First-principles data

Q: What does PBEsol give for Cr3Si-type V$_{3}$Ge (remark: without LO-TO splitting)?
A: The highest Γ-point phonon frequency is 279 cm⁻¹.

Task: estimate the PBEsol result for monoclinic HfZr$_{2}$N (#5) (uniaxially strained by -1% along [100]) (remark: without LO-TO splitting).
Answer: highest Γ-point phonon frequency 527 cm⁻¹

Task: estimate the SevenNet-0 (machine-learned potential) result for orthorhombic HfMoGe (#62) ((010)-plane biaxial strain: +0.5%) (remark: without LO-TO splitting).
Answer: highest Γ-point phonon frequency 237 cm⁻¹

Q: What does PBEsol give for rhombohedral Sc$_{2}$ZnGeO$_{6}$ (#146) (applied [11$\bar{2}$0]–[1$\bar{1}$00] shear of +3.6%) (remark: without LO-TO splitting)?
A: The highest Γ-point phonon frequency is 651 cm⁻¹.

Q: What does r2SCAN+D3(BJ)-ATM give for tetragonal Li$_{2}$BeSiTe$_{4}$ (#82) (remark: without LO-TO splitting)?
A: The highest Γ-point phonon frequency is 445 cm⁻¹.

Q: What does PBEsol give for tetragonal Cs$_{2}$GeCl$_{5}$I (#107) (remark: without LO-TO splitting)?
A: The highest Γ-point phonon frequency is 297 cm⁻¹.

Q: What does LDA give for PdIn2 (Fm-3m) (remark: without LO-TO splitting)?
A: The highest Γ-point phonon frequency is 162 cm⁻¹.

Q: What does HSE06 give for ScInOSe2 (P4/nmm) (remark: without LO-TO splitting)?
A: The highest Γ-point phonon frequency is 574 cm⁻¹.

Task: estimate the PBEsol result for NaBa4CuC2O10 (I-42m) (at 3 GPa) (remark: without LO-TO splitting).
Answer: highest Γ-point phonon frequency 1444 cm⁻¹

Q: What does PBEsol give for monoclinic SrMgO$_{4}$ (#5) (remark: without LO-TO splitting)?
A: The highest Γ-point phonon frequency is 866 cm⁻¹.

Task: estimate the HSE06 result for L12 Pt$_{3}$Sn ((001)-plane biaxial strain: +2%, cell clamped out of plane) (remark: without LO-TO splitting).
Answer: highest Γ-point phonon frequency 159 cm⁻¹

Task: estimate the PET-MAD-S 1.6 (machine-learned potential) result for A15 V$_{3}$Ga (applied [110]–[001] shear of +5.4%) (remark: without LO-TO splitting).
Answer: highest Γ-point phonon frequency 258 cm⁻¹

Task: estimate the r2SCAN result for orthorhombic GeO$_{2}$ (#61) (constrained to the TiO$_{2}$ lattice) (remark: without LO-TO splitting).
Answer: highest Γ-point phonon frequency 738 cm⁻¹
Experimentally, unstrained GeO2 (rutile-type, P42/mnm) has a highest zone-centre phonon of 873 cm⁻¹ (300 K, micro-Raman spectroscopy).

Q: What does PBEsol give for Ba2V3O9 (P21) (remark: without LO-TO splitting)?
A: The highest Γ-point phonon frequency is 913 cm⁻¹.

Q: What does r2SCAN give for orthorhombic BaAu$_{2}$PbTe$_{4}$ (#23) (constrained to the BaAu$_{2}$GeTe$_{4}$ lattice) (remark: without LO-TO splitting)?
A: The highest Γ-point phonon frequency is 181 cm⁻¹.

Q: What does r2SCAN+D3(BJ)-ATM give for RbHS (P21/m) (+1.5% biaxial strain in the (010) plane) (remark: without LO-TO splitting)?
A: The highest Γ-point phonon frequency is 2658 cm⁻¹.